1. OsSb₂Te [#5]: r²SCAN+rVV10 formation energy -0.12 eV/atom
2. MgCoMnF6 [P42nm]: r²SCAN+U net magnetic moment 0.00 μB/atom
3. CaPd₃Ge₂ [#191]: DFT-r2SCAN formation energy -0.66 eV/atom
4. K₃O(OH) [#161]: DFT-r2SCAN volume 17.8 Å³/atom
5. GaVO₃ [#148]: DFT-r2SCAN formation energy -2.33 eV/atom
6. Fe₂HfSn [#225]: DFT-PBE net magnetic moment 0.00 μB/atom
7. GdYB₄C₄ [#83]: DFT-r2SCAN volume 10.3 Å³/atom
8. EuAuP [#194]: DFT-r2SCAN net magnetic moment 2.34 μB/atom
9. USiSe [#139]: DFT-PBE largest atomic moment 1.73 μB, magnetisation 0.00 T, size of the spin polarisation at Fermi level 0.0 %, lead of parallel spins over the best other order -22 meV per magnetic atom
10. GaVF₄ [#12]: DFT-HSE06 computed band gap 3.29 eV
11. CoFeReO₆ [#102]: r²SCAN+U largest atomic moment 3.94 μB, magnetisation 0.00 T, lead of parallel spins over the best other order -34.9 meV per magnetic atom
12. PdTiF₈ [#44], pH: 7: a Pourbaix diagram (r²SCAN, with tabulated energies of ions and oxides) driving force to decompose in water at pH 7 and 1.23 V 0.77 eV per atom, share of its atoms other than O and H that dissolve or leave as gas at pH 7 and 1.23 V 80 %, volume of the solids with oxygen that it turns into at pH 7 and 1.23 V, over its own 0.4
13. BaSi2B2O8 [P-3]: DFT-r2SCAN net magnetic moment 0.00 μB/atom
14. KBaCeBiO₆ [#216]: DFT-r2SCAN net magnetic moment 0.00 μB/atom
15. AgZr3Se6 [P31m], no spin: r²SCAN+rVV10 formation energy -1.32 eV/atom
16. Ni₂SiO₄ spinel: DFT-PBE formation energy -1.50 eV/atom; vs observed: formation enthalpy = -328 kcal/mol (spinel, 298 K)